tetragonal TiV2Cr intermetallic (#123) | GGA-PBEsol | volume per atom: 13.3 Å3/atom
monoclinic Rb3BAs2 (#15) | r2SCAN+rVV10 | volume per atom: 33.9 Å3/atom; vs observed: volume = 34.62 Å³/atom (diffraction)
WAlO4 (Cmmm), -2% biaxial strain in the (001) plane | r2SCAN meta-GGA | volume per atom: 9.7 Å3/atom; vs observed: unstrained WAlO4 (C2/m): volume = 9.78 Å³/atom (diffraction)
rhombohedral Y2CS (#160), -0.75% isotropic strain within the (11-20) plane | PET-OMAD-S (machine-learned potential) | volume per atom: 18.3 Å3/atom
tetragonal Ca4BiSe2I (#139) | TPSSh | volume per atom: 30.4 Å3/atom
orthorhombic Rh6Cu3Sn2Si (rhodium copper tin silicide) (#71) | GGA-PBEsol | volume per atom: 13.7 Å3/atom
BaHfF6 (R-3m) | r2SCAN+D3(BJ)-ATM | volume per atom: 15.3 Å3/atom
ScAg5 (P4/mmm) | r2SCAN meta-GGA | volume per atom: 18.1 Å3/atom
trigonal RuRhPbO6 (ruthenium rhodium lead oxide) (#149), at 8 gigapascals | PET-OMat-S (machine-learned potential) | volume per atom: 12.3 Å3/atom
YCu2Al3 (P6/mmm) | DFT-LDA | volume per atom: 15.7 Å3/atom
α-magnesium sesquicarbide, -2.4% isotropic strain within the (001) plane | r2SCAN meta-GGA | volume per atom: 12.2 Å3/atom
tetragonal Ba2ZnAl7 intermetallic (#115) | DFT-LDA | volume per atom: 22.1 Å3/atom
15R-ZnS (R3m), +2.4% uniaxial strain along [11-20] | MACE-MPA-0 (machine-learned potential) | volume per atom: 20.4 Å3/atom; vs observed: unstrained ZnS (15-layer polytype, R3m): volume = 19.85 Å³/atom (diffraction)
SrCaMgTeO6 (Cm) | GGA-PBEsol | volume per atom: 12.1 Å3/atom
monoclinic Ag3SnF7 (silver tin fluoride) (#8) | r2SCAN meta-GGA | volume per atom: 14.2 Å3/atom
trigonal Pt3Se4Te2 (#156) | r2SCAN+D3(BJ) | volume per atom: 21.9 Å3/atom
trigonal Zr4Si2CN (#164), -2.25% isotropic strain within the (0001) plane | MACE-MPA-0 (machine-learned potential) | volume per atom: 15.5 Å3/atom
cubic aluminum nitride (#216), -1% isotropic strain within the (001) plane | optB88-vdW | volume per atom: 10.6 Å3/atom; vs observed: unstrained AlN (P63mc): volume = 10.43 Å³/atom (diffraction)
ZrVAu (P4/nmm), at 2.5 GPa | r2SCAN meta-GGA | volume per atom: 17.5 Å3/atom
SrMgSb (I4/mmm) | HSE06 hybrid DFT | volume per atom: 29.6 Å3/atom
cubic Mg2AlNbO6 (magnesium aluminum niobium oxide) (#225) | r2SCAN meta-GGA | volume per atom: 10.8 Å3/atom
trigonal Ge3S2Se2Te2 (#156) | DFT-LDA | volume per atom: 21.6 Å3/atom
PtCu3Ag2 (P-3m1) | r2SCAN meta-GGA | volume per atom: 14.2 Å3/atom
LuTiAl6 (P4/mmm) | AM05 | volume per atom: 16.6 Å3/atom
tetragonal SrHfIr2Al intermetallic (#119) | GGA-PBEsol | volume per atom: 20.4 Å3/atom
trigonal Sn3Ge8Pb (#156), -1.5% isotropic strain within the (11-20) plane | r2SCAN+rVV10 | volume per atom: 26.3 Å3/atom
tetragonal Ta2Rh2In intermetallic (#139) | HSE06 hybrid DFT | volume per atom: 16.8 Å3/atom
BaSc2Te4 (Cccm) | r2SCAN meta-GGA | volume per atom: 39.7 Å3/atom
monoclinic K4Au4Se3S (#6) | r2SCAN+SOC | volume per atom: 32.4 Å3/atom
BaCaAs2 (P-6m2), +1% uniaxial strain along [1-100] | optB88-vdW | volume per atom: 31.8 Å3/atom
cubic WPdNi4 intermetallic (#216) | HSE06 hybrid DFT | volume per atom: 11.7 Å3/atom
Ta2W4Nb (R-3m) | r2SCAN meta-GGA | volume per atom: 16.6 Å3/atom